Simulation summary

hybrid DFT (HSE06) gives FeCu2Ga3 (#123) a formation energy of 0.1 eV per atom.
BEEF-vdW predicts that In2WBr6 (#225) has a formation energy of -0.7 eV per atom.
SCAN+rVV10 predicts that HfMoNb (#129) has a formation energy of -0.1 eV per atom.
DFT-LDA gives ZrMn2 Laves phase (spins ferromagnetic) a formation energy of -0.2 eV per atom. Experimentally, ZrMn2 (P63/mmc) has a formation enthalpy of -74.1 kJ/mol (powder, high-temperature direct synthesis calorimetry).
DFT (PBEsol) gives Sr2Ti3O8 (#12) a formation energy of -3.2 eV per atom.
DFT-LDA gives TiNb3P4 (Pmm2) (remark: doubtful: it includes the strain energy of another functional's geometry) a formation energy of -0.9 eV per atom.
r2SCAN+D3(BJ) predicts that Hf4V5 (#139) (remark: doubtful: it includes the strain energy of another functional's geometry) has a formation energy of 0.2 eV per atom.
hybrid DFT (HSE06) gives NaAlSiSe4 (I-4) a formation energy of -0.9 eV per atom.
r2SCAN+rVV10 predicts that Sn3Pb3Se2Te4 (#8) has a formation energy of -0.4 eV per atom.
optB88-vdW predicts that In5Ga3As8 (#25) (Pmm2 order with 54% unlike pairs) (remark: doubtful: it includes the strain energy of another functional's geometry) has a formation energy of -0.2 eV per atom.
DFT (r2SCAN) gives Sr2ZnN2O8 (#12) a formation energy of -1.4 eV per atom.
r2SCAN+rVV10 predicts that Fe3PdPtNi7 (#47) has a formation energy of -0.1 eV per atom.
MACE-MPA-0 (machine-learned potential) gives CrNi6Pb (#123) a formation energy of 0.1 eV per atom.
DFT-LDA predicts that K2CdH4 (I4/mmm) has a formation energy of -0.2 eV per atom.
DFT (PBEsol) gives Pd8Al (I4/mmm) a formation energy of -0.3 eV per atom.
PET-MAD-S 1.6 (machine-learned potential) predicts that BaAl2S4 (I422) has a formation energy of -1.8 eV per atom.
DFT (PBEsol) predicts that Pd2Li13 (#2) has a formation energy of -0.1 eV per atom.
vdW-DF-cx predicts that TiMnTe4 (#164) (remark: doubtful: it includes the strain energy of another functional's geometry) has a formation energy of -0.4 eV per atom.
DFT (r2SCAN) predicts that Ti3Si (#225) has a formation energy of -0.4 eV per atom.
TPSS predicts that 75R-carborundum (#160) (remark: doubtful: it includes the strain energy of another functional's geometry) has a formation energy of -0.4 eV per atom. When SiC (phase not stated) is measured, the formation enthalpy is -65.3 kJ/mol (298 K, marked uncertain).
hybrid DFT (HSE06) gives In2SnN (#194) a formation energy of 0.4 eV per atom.
DFT (r2SCAN) gives NiPt5 (#123) (remark: doubtful) a formation energy of -0.1 eV per atom.
SevenNet-l3i5 (machine-learned potential) predicts that calcium fluorotitanate (CaTiF6) (#148) has a formation energy of -3.7 eV per atom.
hybrid DFT (HSE06) predicts that Sn2HfPbO6 (#99) (remark: doubtful: it includes the strain energy of another functional's geometry) has a formation energy of -2.0 eV per atom.
hybrid DFT (HSE06) gives V11Co (Immm) a formation energy of 0.0 eV per atom.
optPBE-vdW predicts that Ru4Rh (#87) has a formation energy of 0.1 eV per atom.
hybrid DFT (HSE06) predicts that BaSrZn2 (#160) has a formation energy of -0.2 eV per atom.
PET-OMAD-S (machine-learned potential) predicts that Mo5Pd (#123) has a formation energy of 0.1 eV per atom.
r2SCAN-L gives NaInAsH (P63mc) (remark: doubtful: it includes the strain energy of another functional's geometry) a formation energy of -0.4 eV per atom.
DFT (r2SCAN) predicts that Ti3VAl2N2 (#164) has a formation energy of -1.2 eV per atom.
hybrid DFT (HSE06) predicts that Ga4B2N4AsP (#8) (remark: doubtful: it includes the strain energy of another functional's geometry) has a formation energy of -0.4 eV per atom.
r2SCAN+D3(BJ) predicts that orthorhombic SiP (Cmc21) has a formation energy of -0.2 eV per atom. Experimentally, SiP (Cmc21) has a formation enthalpy of -15 kcal/mol, or -0.325 eV/atom.